First-principles data

crystal & space group & case & method & remark & result & measured \\
\hline
CdCl2-type CoCl$_{2}$ & R$\bar{3}$m & uniaxial strain ∥ [11$\bar{2}$0]: -0.8% & vdW-DF-cx & - & largest spin moment on one atom 2.452 μB; energy relative to the unstrained cell 0.075 meV/atom; uniaxial stress, positive in tension -0.184 GPa & unstrained CoCl2 (R-3m): ordered moment = 3.15 μB (for Co, 4.2 K) \\
SnPtS4 & P2/m & -0.75% biaxial strain in the (001) plane & GW (G0W0@PBE) & - & calculated band gap 1.48 eV & - \\
defect chalcopyrite HgGa2S4 & I-4 & -1% uniaxial strain along [001] & HSE06@PBE & - & calculated band gap 2.68 eV & unstrained HgGa2S4 (I-4): band gap = 2.84 eV \\
W2S3Se & - & sheet, +1% biaxial strain in its plane & GGA-PBE & - & mean electron mass 0.31 electron masses & - \\
YScPt$_{2}$Ga$_{10}$ & Pmmm & - & PET-OMat-S (machine-learned potential) & without LO-TO splitting & top optical phonon 224 cm⁻¹ & - \\
ordered Mg$_{0.75}$Zn$_{0.25}$O & Pm$\bar{3}$m & - & rigid-ion Morse (force field) & - & shear modulus (Hill average) 103.5 GPa; Young's modulus (Hill average) 258.8 GPa; energy relative to the C2/m structure 1.40 meV/atom & - \\
Mn$_{3}$Sn & P6$_{3}$/mmc & biaxially strained by -1% in the (0001) plane & MACE-MPA-0 (machine-learned potential) & - & volume 13.7 Å³ per atom & - \\
ordered Zn$_{0.5}$Hg$_{0.5}$Te & P$\bar{4}$m2 & (001) plane strained biaxially by +1.5%, remaining dimensions unchanged & GGA-PBEsol & - & mean distance to the nearest neighbour 2.716 Å; shortest distance from Zn to its first shell of neighbours 2.678 Å; longest distance from Zn to its first shell of neighbours 2.678 Å & - \\
AuSiAs & F-43m & - & MACE-MPA-0 (machine-learned potential) & - & energy of formation 0.25 eV per atom & - \\
Re2S2SeTe & P3m1 & - & r2SCAN meta-GGA & - & net moment 0.14 μB per atom & - \\
ordered Ba$_{0.5}$Sr$_{0.5}$TiO$_{3}$ & P4/mmm & uniaxial strain ∥ [001]: +1.6% & WC & - & calculated smallest direct gap 1.960 eV & Ba0.5Sr0.5TiO3 (alloy, Pm-3m): smallest direct gap = 3.96 eV (film, optical transmittance) \\
Rb2InCuCl6 & Fm-3m & -1.2% biaxial strain in the (001) plane & r2SCAN meta-GGA & - & density 3.652 g/cm³; mean distance to the nearest neighbour 2.689 Å; shortest distance from Cu to its first shell of neighbours 2.444 Å; longest distance from Cu to its first shell of neighbours 2.598 Å; strain normal to the (001) plane 1.758 % & - \\